DFT results

Task: estimate the PBE0@PBE result for W3MoSSe7 (#156) (+2% biaxial strain in the (0001) plane, other dimensions held).
Answer: calculated energy band gap 1.75 eV

Q: What does PBE0 give for tin silicide (SnSi3) (#164) (-0.5% biaxial strain in the (10-10) plane)?
A: The calculated energy band gap is 1.06 eV.

Q: What does DFT (PBEsol) give for an ultrathin sheet of Sn3SO6?
A: The calculated energy band gap is 2.17 eV.

Q: What does DFT (PBEsol) give for lithium calcium nitride (LiCaN) (#62) (+2% biaxial strain in the (001) plane)?
A: The calculated energy band gap is 1.45 eV.

Q: What does DFT (PBE) give for an ultrathin sheet of ZrSnS2Se2 (+2% biaxial strain in its plane) (remark: doubtful: the gap is so narrow that the bands may be crossed or inverted)?
A: The calculated energy band gap is 0.10 eV.

Task: estimate the GW (G0W0 from PBE) result for indium scandium aluminum nitride (In3ScAl2N6) (#157) (-2.4% uniaxial strain along [11-20]).
Answer: calculated energy band gap 1.84 eV

Experiment gives In3AlP4 (alloy, P63mc) a band gap of 2.05 eV (nanostructure, 300 K, cathodoluminescence).
Task: estimate the r2SCAN meta-GGA result for indium aluminum phosphide (In3AlP4) (#215) (+2.4% biaxial strain in the (001) plane, other dimensions held).
Answer: calculated energy band gap 1.31 eV

Task: estimate the DFT (PBEsol) result for Li2TaNbO6 (R3) (at 3 GPa).
Answer: calculated energy band gap 3.54 eV